Simulation summary

AM05 predicts that a (110)-oriented rutile GeO2 surface in P42/mnm, No. 136 (9.4 Å thick layer) has a theoretical Eg^dir of 1.244 eV. Experiment gives bulk GeO2 (rutile, P42/mnm) a band gap of 4.68 eV (10 K, optical absorption).

PBEsol gives a (010)-oriented monoclinic Bi1 Br1 Cd1 O2 surface in P21/m, No. 11 (4.2 Å thick layer) a conduction band minimum below the vacuum level of 3.65 eV.

EAM (force field) gives a (110)-oriented D03 Cu3Al surface (4.1 Å thick layer) a specific surface energy of 1.31 J/m^2.

HSEsol predicts that the (001) surface of LiNbO3 in C2/c (9.8 Å film) has a theoretical Eg^dir of 4.148 eV. Experiment gives bulk LiNbO3 (R3c) a smallest direct gap of 4.0 eV (single crystal, 298 K, direct transition).

PBE+D3(BJ) predicts that a neutral Se vacancy (site 2 of 3) in Sb4SSe3I4 in Pm (24-atom cell, from the pure elements) has an E_f of 1.51 eV.

r2SCAN gives Ti substituting for Ga (Ti_Ga) (4-fold site) in monoclinic Al1 Ga1 O3 in Cm, No. 8 (sublattice concentration 1/6) (remark: doubtful: it includes the strain energy of another functional's geometry) a substitutional energy of -1.42 eV.

SevenNet-l3i5 (machine-learned potential) predicts that orthorhombic Ca1 O2 Pb1 in Pmma, No. 51 has an E_f of -1.90 eV/atom.

PBE gives a (100)-oriented tetragonal Ge1 La1 O8 Si1 Ta1 surface in I-4m2, No. 119 (3.5 Å thick layer) a theoretical E_gap of 1.96 eV.

PBE+D3(BJ) predicts that a neutral Mo-on-W antisite (site 2 of 2) in NbW2MoS8 in Pmm2 (24-atom cell) has a mean outward displacement of first-shell atoms from the defect site of -0.001 Å and a maximum host-atom displacement of 0.006 Å.

PET-OMat-S (machine-learned potential) gives a (110)-oriented orthorhombic Ge1 Si1 Ti1 surface in F222, No. 22 (4.3 Å thick layer) a specific surface energy of 1.66 J/m^2.

r2SCAN predicts that a (110)-oriented cubic O1 Pa1 S1 surface in F-43m, No. 216 (10.5 Å thick layer) has a density of states N(E) averaged over approximately EF ± 0.2 eV of 1.685 states/eV per atom.

r2SCAN predicts that P substituting for O (site 2 of 4) in Y2TaNbO8 in C2 (6.25% P) has a lattice parameter a of 7.261 Å, a b-axis lattice constant of 11.25 Å, a cell length c of 5.173 Å, a mean dopant–nearest-neighbour distance of 2.403 Å and a ΔV_atom/V_atom of 7.156 %.

r2SCAN gives monoclinic Al2 Se4 Zn1 in C2, No. 5 a conduction-band effective mass of 0.21 mₑ.

PBEsol gives a (010)-oriented orthorhombic Au1 Cu1 Sn8 surface in C222, No. 21 (12.2 Å thick layer) a density of states N(E) averaged over approximately EF ± 0.2 eV of 0.504 states/eV per atom.

PBEsol predicts that the (110) surface of zinc-blende SiGe in F-43m (15.9 Å film, hydrogen-capped) (remark: doubtful: it includes the strain energy of another functional's geometry) has a surface energy γ relative to the bulk crystal and gas-phase H2 of 0.301 J/m^2.

PBE predicts that a (11-20)-oriented rhombohedral C1 In2 O1 surface in R3m, No. 160 (7.4 Å thick layer) has a conduction band minimum below the vacuum level of 4.70 eV.